Computed values

PET-OMat-S (machine-learned potential) predicts that Ca3NiIn3Ge2 (space group P-62m) (remark: without LO-TO splitting) has a highest phonon wavenumber at q = 0 (without LO–TO splitting) of 198 cm⁻¹.
r2SCAN gives gallium on the niobium site in ζ-niobia (1 in 8) a substitutional energy of 7.60 eV.
r2SCAN gives silicon on the gallium site (5-fold site) in Ba2CuGa3Al4 (space group C222) (1 in 9) a substitutional energy of 0.26 eV.
r2SCAN predicts that CuFe4Pd2Ni (space group P4/mmm) has a density of states within about 0.4 eV of the Fermi energy of 0.639 states/eV per atom, a spin polarization around the Fermi energy of -56.21 % and a largest local magnetic moment (spin contribution) of 3.030 Bohr magnetons.
r2SCAN predicts that Te substituting for S in tavorite LiFeSO4F (space group P-1) (1 in 4) has a lattice parameter a of 5.673 Å, a unit cell dimension b of 5.374 Å, a unit-cell parameter c of 7.229 Å, a mean dopant-site bond length (CN = 4) of 1.961 Å and a change in average atomic volume of 6.273 %.
r2SCAN predicts that CdZn3S3Te (space group Cm) has a formation energy per atom of -0.76 eV per atom.
Experiment gives NiSi (Pnma) a Debye temperature of 497 K (single crystal, calorimetric, T^3 term of the low-temperature specific heat). HSE06 predicts that MnP-type nickel monosilicide has a ΘD (elastic) of 434.2 K.
r2SCAN gives Sc3Cu4Si2 (space group P-62m) a lattice parameter a of 6.385 Å, a unit-cell parameter c of 3.925 Å, a D_calc of 5.334 g/cm3, a mean distance to the closest neighbouring atom of 2.523 Å and a shortest interatomic contact of 2.459 Å.
HSE06 predicts that Zr5Mo (space group P4/mmm) has a calculated band-gap energy of 0.00 eV.
HSE06 gives bismuth on the chromium site (site 2 of 2) in RbCrCl3 (space group C2/c) (1 in 8) (remark: not the ground state) a calculated widest gap in the density of states around EF of 1.899 eV, a calculated ε(lowest unoccupied) − ε(highest occupied) of 1.899 eV and a largest local magnetic moment (spin contribution) of 3.604 Bohr magnetons.
PBEsol+DMFT gives CaFeTaO5 (space group C2/c) a largest persistent d-electron local moment in the paramagnet of 4.634 Bohr magnetons and a maximum short-time (τ = 0) d-shell moment of 4.668 Bohr magnetons.
PET-MAD-S 1.6 (machine-learned potential) predicts that Hf2TiMoSi2 (space group P21/m) has a lowest Γ-point phonon frequency excluding acoustic modes (imaginary reported as negative) of 88.43 cm⁻¹.
PBEsol gives silver on the platinum site in LaPtPdIn (space group P-6m2) (1 in 8) a substitutional energy of 1.05 eV.
PET-OMAD-S (machine-learned potential) predicts that Pb3P2Se6 (space group P-3) has a volume per atom of 27.7 A^3/atom.
PBEsol predicts that tellurium on the selenium site in Tl3VSe4 (space group I-43m) (1 in 16) has a substitutional energy of 0.55 eV.
r2SCAN predicts that MgTiRhPt (space group P-42m) (remark: doubtful) has a density of states within about 0.4 eV of the Fermi energy of 0.616 states/eV per atom.
OFR2 predicts that Mg3NiIn3Ge2(10-10) surface (space group P-62m) (18.8 Å film) has a workfunction of 3.95 eV.
PBEsol predicts that Rh3Ni7 (space group C2/m) has a lowest Γ-point phonon frequency excluding acoustic modes (imaginary reported as negative) of 106.8 cm⁻¹.
SOGGA gives a neutral P vacancy (site 2 of 3) in Ga7P3As2Sb2 (space group Cm) (42-atom cell) (remark: doubtful: the moment doesn't fit the electron count, so bands are partly filled on this k-mesh) a calculated ε(lowest unoccupied) − ε(highest occupied) of 0.000 eV.
r2SCAN gives a neutral vacancy on the oxygen sublattice (site 4 of 4) in Ag3As2O8 (space group P-1) (26-atom cell) a greatest distance moved by any host atom of 0.296 Å.
HSE06 predicts that bismuth on the tin site (site 3 of 3) in Sn4S4Se3Te (space group Cm) (1 in 8) has a calculated widest gap in the density of states around EF of 0.551 eV and a calculated ε(lowest unoccupied) − ε(highest occupied) of 0.000 eV.
r2SCAN gives TiTaSi (space group I4/mmm) a density of states within about 0.4 eV of the Fermi energy of 0.555 states/eV per atom.
r2SCAN predicts that Zn2Ga2Al3(100) surface (space group C2/m) (11.4 Å film) has a surface energy γ of 0.81 J/m².
PET-OMat-S (machine-learned potential) gives tin on the zinc site in Sc3Cu2Zn (space group P4/mmm) (1 in 4) a substitutional energy of -0.50 eV.
HSE06 predicts that a neutral vacancy on the strontium sublattice in SrRu2BGe2 (space group P4/mmm) (24-atom cell) has a density of states within about 0.4 eV of the Fermi energy of 0.144 states/eV per atom.
r2SCAN gives MnFe3Co (space group Imm2) (remark: doubtful: it includes the strain energy of another functional's geometry) a formation energy per atom of 0.35 eV per atom.
LDA gives IrIn2O6(100) surface (space group Pnnm) (10.0 Å film) a density of states within about 0.2 eV of the Fermi energy of 0.603 states/eV per atom.
PBEsol gives V4Ni2P3(010) surface (space group Amm2) (15.7 Å film) a workfunction of 4.21 eV.
r2SCAN predicts that hexagonal Fe3Ge(10-10) surface (8.8 Å film) has a density of states within about 0.2 eV of the Fermi energy of 0.566 states/eV per atom, a spin polarization around the Fermi energy of -40.40 % and a largest local magnetic moment (spin contribution) of 2.741 Bohr magnetons.
HSEsol gives Mo2Sb3 (space group C2/m) (remark: doubtful: the average over energy may be far from the value at the Fermi level itself, and can even change the other way) a density of states within about 0.4 eV of the Fermi energy of 0.329 states/eV per atom.
PBEsol gives La6PSb5 (space group C2/m) a density of states within about 0.4 eV of the Fermi energy of 0.226 states/eV per atom.
PET-MAD-S 1.6 (machine-learned potential) gives CsKZn2As2 (space group P-3m1) a formation energy per atom of -0.60 eV per atom.